Computed values

With r2SCAN, we obtain for Pt₈Ge₃Si (space group P6̄m2) a D(E) averaged from about 0.4 eV below to about 0.4 eV above EF of 0.398 states/eV per atom.
With PET-MAD-S 1.6 (machine-learned potential), we obtain for Zr₄TaNbMo₂N₈ (space group Fmm2) ((001)-plane biaxial strain: +3%) a cell volume per atom of 11.6 Å³ per atom.
Calculations on In4SiO8 (space group C2/m) with MACE-MPA-0 (machine-learned potential) yield a ΔHf of -1.83 eV/atom.
With LDA, we obtain for In₂GeSiO₇ (space group Cm) ((100)-plane biaxial strain: +1.6%) a theoretical minimum vertical band gap of 2.350 eV.
With PBE0, we obtain for Bi₃InS₃Se₃ (space group R3m) ((001)-plane biaxial strain: +2%) (remark: doubtful: the step to a band edge, which was taken from another method's bands, may not hold here) a theoretical E_gap of 1.42 eV.
Calculations on TiSnS3Se (space group P3m1) with PBE+D3(BJ) yield a D(E) averaged from about 0.2 eV below to about 0.2 eV above EF of 0.337 states/eV per atom.
With HSE06, we obtain for InAl₂As₃ (space group I4̄m2) (in the unit cell of InAl₂Sb₃) a theoretical E_gap of 0.17 eV.
Calculations on wolframite-type ScTaO4 (space group P2/c) with SevenNet-0+D3(BJ) (machine-learned potential) yield a ΔHf of -3.29 eV/atom.
With PBEsol, we obtain for MoW₃ (space group Fm3̄m) (in the unit cell of Nb₃Mo) a theoretical E_gap of 0.00 eV.
With MACE-MPA-0 (machine-learned potential), we obtain for NaZn₂Ge₂ (space group I4/mmm) (ε_[001] = -2%, uniaxial) a cell volume per atom of 19.8 Å³ per atom.
With PBE, we obtain for a sheet of VS₂ (+1.5% uniaxial strain along the shortest lattice vector, other dimensions fixed) a max. atomic spin moment ms of 0.947 μ_B, an energy relative to the unstrained structure of 1.971 meV atom⁻¹ and a uniaxial membrane stress (negative in compression) of 1.462 N/m.
With PET-OMAD-S (machine-learned potential), we obtain for K2CuAs (space group Cmcm) (-1.5% biaxial strain in the (001) plane) a cell volume per atom of 26.5 Å³ per atom.
Calculations on CSi2 (space group Imm2) with PBEsol yield a min. optical phonon freq. at Γ (imag. as negative) of 185.1 cm⁻¹.
Calculations on HfZrCl₈ (space group P2) (P = 2 GPa) with r2SCAN yield a theoretical E_gap of 3.76 eV.
Calculations on WGe₂SiO₈ (space group Immm) with LDA yield a D(E) averaged from about 0.4 eV below to about 0.4 eV above EF of 0.237 states/eV per atom.
With r²SCAN+rVV10, we obtain for MgPbSn (space group Fmmm) (remark: doubtful: it includes the strain energy of another functional's geometry) a ΔHf of 0.00 eV/atom.
With r2SCAN, we obtain for Ti₈C₅ (space group R3̄m) ((0001) plane strained biaxially by +3%, remaining dimensions unchanged) a D(E) averaged from about 0.4 eV below to about 0.4 eV above EF of 0.488 states/eV per atom, an energy relative to the unstrained structure of 30.38 meV atom⁻¹ and a mean in-plane normal stress in the tension-positive convention of 12.48 GPa.
With LDA, we obtain for orthorhombic SiSe2 (space group Ibam) (-1.5% biaxial strain in the (100) plane) (remark: doubtful: it relaxed to a cell whose proportions differ from the given one's by over 8%) a directional harmonic mean hole mass ⟨1/mh*⟩⁻¹ of 0.984 m0, an energy relative to the unstrained structure of 2.772 meV atom⁻¹ and a mean in-plane normal stress in the tension-positive convention of -1.206 GPa.
Calculations on LiGaO₂ (space group Pna2₁) with revPBE yield a theoretical minimum vertical band gap of 3.745 eV. In the lab, LiGaO2 (Pna21) shows a band gap of 5.2 eV.
Calculations on TaReSe4 (space group P-6m2) with PBE+D3(BJ) yield a density of 9.335 g/cc, an average nearest-neighbor distance of 2.552 Å, a lattice parameter along the a axis of 3.383 Å, a length of lattice vector c of 12.26 Å and a mean Ta-site bond distance (CN = 6) of 2.584 Å.
Calculations on PdPt5GeSi5 (space group Pm) with MACE-MPA-0 (machine-learned potential) yield a Hill shear modulus of 62.90 GPa and a Young's modulus (Voigt–Reuss–Hill average) of 168.2 GPa.
With PBE, we obtain for ZnGeO₃ (space group C2/c) (ε_[001] = +2.4%, uniaxial) a lattice parameter along the a axis of 10.34 Å, a length of lattice vector b of 9.561 Å, a length of lattice vector c of 5.622 Å, a density of 4.818 g/cc, an average nearest-neighbor distance of 1.824 Å and a shortest O–X distance (X in the first shell) of 1.776 Å.
With PBEsol, we obtain for PbSi₅C₄Ge₂ (space group P3m1) a cell volume per atom of 15.0 Å³ per atom.
Calculations on NiCuAl₂ (space group P2/m) with PBE yield a D(E) averaged from about 0.2 eV below to about 0.2 eV above EF of 0.360 states/eV per atom and an average electron speed at the Fermi level of 6.721 10⁵ m/s.
With PBE, we obtain for a sheet of Cs₂O an ionization potential (IP) of 1.74 eV.
With PBE, we obtain for TaSiCSn (space group P3m1) a D(E) averaged from about 0.2 eV below to about 0.2 eV above EF of 0.700 states/eV per atom.
Calculations on MoSSe (space group P6̄m2) (ε_[112̄0] = -1%, uniaxial) with LDA yield a theoretical E_gap of 0.73 eV. In experiments on MoSSe (P3m1), the band gap is 1.96 eV (film, 1 layer, 13 K, scanning tunnelling spectroscopy).
With PET-OMAD-S (machine-learned potential), we obtain for YScInN3 (space group I4mm) (-1% biaxial strain in the (100) plane) (remark: without LO-TO splitting) a highest phonon wavenumber at q = 0 (without LO–TO splitting) of 601 cm⁻¹.
Calculations on Ba₂TiSnO₆ (space group Fm3̄m) with LDA yield an ε(0) of 26.9.
Calculations on GeSi₃ (space group P3m1) (P = 2 GPa) with B3LYP yield a theoretical minimum vertical band gap of 2.061 eV.
Calculations on BaAlPb (space group P6̄m2) with r2SCAN yield a θD from elastic constants of 204.3 K.
Calculations on Ga2PAs (space group P-4m2) (+1% biaxial strain in the (100) plane) with PW91 yield a theoretical minimum vertical band gap of 0.531 eV. Measurements on GaP0.5As0.5 (alloy, F-43m) find a smallest direct gap of 2.04 eV (polycrystal, 1e+17 carriers per cm³, 300 K, electroreflectance).